Computed values

SrMg3SiN4 (Cm, monoclinic) | DFT-PBEsol | average volume per atom 13 Å3/atom [experiment: SrMg3SiN4 (I41/a): volume = 12.40 Å³/atom (293 K, diffraction)]
γ-glycine (C2H5NO2), at 4 GPa | r2SCAN+D3(BJ) | average volume per atom 7 Å3/atom [experiment: C2H5NO2 (P32) at ambient pressure: volume = 7.80 Å³/atom (173 K, diffraction)]